Calculated properties

## ordered GaSe0.5S0.5 [No. 156]
PBE+D3(BJ) results
effective mass of electrons: 0.16 m_0

## BaCaHf2O6 [P4/mmm]
SevenNet-l3i5 (machine-learned potential) results
lowest optical phonon frequency at Γ (imaginary shown as negative): -123.1 cm⁻¹

## GaAl2PAs2 [P3m1], +2% biaxial strain in the (0001) plane
DFT (PBEsol) results
strain perpendicular to the (0001) plane: -0.996 %

## Sc4YN5 [No. 166]
MACE-MPA-0 (machine-learned potential) results
bulk modulus B0: 181 GPa

## ZrO2 [P42/nmc], +1% biaxial strain in the (001) plane
GW (G0W0 from PBE) results
calculated smallest direct gap: 5.399 eV
experiment: ZrO2 (tetragonal, P42/nmc): smallest direct gap = 5.87 eV (film, nanostructure, 5 nm layers in Al2O3 nanolaminate, Al2O3 absorption subtracted, optical transmission and reflection)

## CdCoAl4 [No. 51]
r2SCAN meta-GGA results
remark: doubtful: it includes the strain energy of another functional's geometry
ΔEf: -0.14 eV/atom

## IrCo2 [No. 164], -1.2% uniaxial strain along [0001]
MACE-MPA-0 (machine-learned potential) results
remark: not the ground state
elastic strain energy: 2.229 meV atom⁻¹
axial stress under uniaxial loading (tensile positive): -4.808 GPa

## CsTiCl3 [No. 194]
PET-OMat-S (machine-learned potential) results
atomic volume: 28.9 Å3/atom

## Na3NbO8 [No. 121]
r2SCAN+D3(BJ) results
remark: doubtful
hole conductivity effective mass (directional harmonic mean): 4.863 m_0

## VRuSi [F-43m]
DFT (PBEsol) results
mass per unit volume: 6.600 g/cm3
mean distance to the closest neighbouring atom: 2.450 Å
lattice parameter along the a axis: 5.659 Å
average distance from the Ru site to its 8 nearest neighbors: 2.450 Å

## HfMoSe4, ultrathin sheet
r2SCAN meta-GGA results
DOS near EF (about ±0.2 eV): 0.486 states/eV per atom

## ZnSnO2 [No. 99]
RPBE results
remark: doubtful
effective mass of electrons: 0.32 m_0

## Sr2InSbO6 [No. 123]
PBE+D3(BJ) results
isotropic shear modulus μ (Hill approximation): 55.98 GPa
Hill-averaged Young's modulus: 146.1 GPa
elastic modulus C11: 265.1 GPa
elastic modulus C12: 65.41 GPa
elastic modulus C13: 56.84 GPa
elastic modulus C33: 239.3 GPa

## CsFeSe2 [No. 71], spins alternating (001) planes
DFT (PBE) results
atomic volume: 33.2 Å3/atom

## Mo6IrAu [No. 200]
PET-OMAD-S (machine-learned potential) results
ΔEf: 0.02 eV/atom

## Cu2AgSn [No. 225]
DFT (PBEsol) results
remark: without LO-TO splitting
highest phonon wavenumber at q = 0 (without LO–TO splitting): 165 cm⁻¹

## ordered Zn0.5Cd0.5Te [No. 160], +0.75% biaxial strain in the (0001) plane
DFT (PBE) results
elastic strain energy: 0.669 meV atom⁻¹
half-trace of the in-plane stress tensor (compression negative): 0.534 GPa

## B3 AlP, +0.8% biaxial strain in the (111) plane
DFT (PBE) results
atomic volume: 21.1 Å3/atom

## Sn2Ge2SeTe3 [Cm], -1% uniaxial strain along [001]
revPBE results
atomic volume: 31.2 Å3/atom

## Hf3NbO8 [P4/mmm]
DFT (PBE) results
atomic volume: 10.9 Å3/atom

## Cd2SSe [P3m1]
DFT (PBEsol) results
hole conductivity effective mass (directional harmonic mean): 0.216 m_0

## wurtzite AlSb [P63mc]
HSE06@PBE results
calculated smallest direct gap: 1.498 eV
experiment: AlSb (F-43m): smallest direct gap = 2.3 eV

## MoS2, ultrathin sheet, +1.5% uniaxial strain in its plane, at right angles to a shortest lattice vector
non-SCC DFTB+LJ (tight binding) results
remark: without LO-TO splitting
highest phonon wavenumber at q = 0 (without LO–TO splitting): 723 cm⁻¹

## B6N5P [No. 8], +2% biaxial strain in the (010) plane
DFT (PBEsol) results
effective mass of electrons: 0.45 m_0

## Ta3N5 [Cmcm]
DFT (PBEsol) results
lattice parameter along the a axis: 3.884 Å
b-axis lattice constant: 10.22 Å
lattice constant c: 10.24 Å
mass per unit volume: 10.01 g/cm3
mean distance to the closest neighbouring atom: 1.996 Å
shortest N–neighbor distance in the first coordination shell: 1.951 Å
experiment: a = 3.886, b = 10.212, c = 10.262 Å (diffraction, on the paper's own axes), density = 9.85 g/cm³

## Cu2SeI2 [No. 47], on the lattice of Cu2SeBr2
rev-vdW-DF2 results
mean distance to the closest neighbouring atom: 2.389 Å
average distance from the I site to its 2 nearest neighbors: 2.486 Å

## IrCo2NiAl4 [Pmm2]
r2SCAN meta-GGA results
magnetization M: 0.18 Bohr magnetons per atom

## GaAl5As6 [No. 8], -2% uniaxial strain along [100]
PET-OMAD-S (machine-learned potential) results
atomic volume: 22.7 Å3/atom

## K2Sn2Se5 [No. 15]
DFT (PBEsol) results
shortest K–neighbor distance in the first coordination shell: 3.270 Å
distance from potassium to the furthest atom in its first coordination sphere: 4.159 Å

## Al5InN4As2 [Cm], -1.2% uniaxial strain along [001]
DFT (PBEsol) results
distance from indium to the furthest atom in its first coordination sphere: 2.174 Å
mean ε_trans: 0.488 %

## CsBaClI2 [No. 123]
DFT (PBE) results
remark: doubtful
hole conductivity effective mass (directional harmonic mean): 1.605 m_0

## MoRhIr2 [P3m1], on the lattice of MoRhCo2
DFT (PBEsol) results
mean distance to the closest neighbouring atom: 2.546 Å
average distance from the Ir site to its 12 nearest neighbors: 2.617 Å